wurtzite-stannite Cu$_{2}$S$_{4}$SiZn by DFT-PBEsol -> lattice parameter a 7.282 angstrom, cell parameter along the c axis 6.076 angstrom; vs lab value: a = 7.437, b = 6.4, c = 6.139 Å (296 K, diffraction, on the paper's own axes)
BrOTi (space group Pmmn, orthorhombic) by BLYP (remark: it relaxed far from the starting structure) -> lattice parameter a 3.565 angstrom, b 3.864 angstrom, cell parameter along the c axis 14.853 angstrom; vs lab value: a = 3.485 Å (short in-plane axis, on the paper's own axes)
8H hexagonal perovskite Ba$_{4}$LiO$_{12}$Ta$_{3}$ by r2SCAN0 -> lattice parameter a 5.771 angstrom, cell parameter along the c axis 19.056 angstrom; vs lab value: a = 5.802, c = 19.085 Å (8H perovskite)
cubic NNb by vdW-DF3-opt2 -> lattice parameter a 4.403 angstrom; vs lab value: a = 4.394 Å (NaCl type, 298 K)
Ba3Sr2Ti5O15 (space group C2/m) by DFT-r2SCAN -> lattice parameter a 16.790 angstrom, b 5.602 angstrom, cell parameter along the c axis 6.861 angstrom, beta 105.80 °
Cd$_{6}$Yb (space group I23, cubic) by DFT-HSE06 -> lattice parameter a 15.797 angstrom; vs lab value: a = 15.638 Å (diffraction)
Al$_{20}$LaV$_{2}$ (space group Fd-3m, cubic) by DFT (LDA) -> lattice parameter a 14.367 angstrom; vs lab value: a = 14.622 Å (CeCr2Al20-type cubic, powder, 300 K, X-ray diffraction)
matlockite-type BaClF by DFT-r2SCAN -> lattice parameter a 4.405 angstrom, cell parameter along the c axis 7.242 angstrom; vs lab value: a = 4.416, c = 7.248 Å (diffraction)
gamma′-Fe$_{4}$N by OFR2 -> lattice parameter a 3.762 angstrom; vs lab value: a = 3.795 Å
cubic vacancy-ordered double perovskite I$_{6}$Rb$_{2}$Te by HSEsol -> lattice parameter a 11.534 angstrom
hexagonal Mn3Ge (space group P63/mmc) by BLYP -> lattice parameter a 5.235 angstrom, cell parameter along the c axis 4.302 angstrom; vs lab value: a = 5.347 Å (D0_19, composition Mn3.4Ge)
ClNa by rVV10 -> lattice parameter a 5.600 angstrom; vs lab value: a = 5.63 Å (ClNa type, 298 K)
rock-salt CTi (space group Fm-3m, cubic) by OFR2 -> lattice parameter a 4.318 angstrom; vs lab value: a = 4.329 Å (face-centred cubic)
Ni2Si (space group Pnma) by optB86b-vdW -> lattice parameter a 4.993 angstrom, b 3.719 angstrom, cell parameter along the c axis 7.034 angstrom; vs lab value: a = 4.992, b = 3.741, c = 7.061 Å (on the paper's own axes)
HoO$_{4}$P (space group I4$_{1}$/amd, tetragonal) by BLYP -> lattice parameter a 6.996 angstrom, cell parameter along the c axis 6.091 angstrom; vs lab value: a = 6.877, c = 6.018 Å (xenotime, single crystal, single-crystal X-ray diffraction)
LiNZn (space group F-43m, cubic) by DFT-r2SCAN -> lattice parameter a 4.870 angstrom; vs lab value: a = 4.877 Å (C1_b, ordered)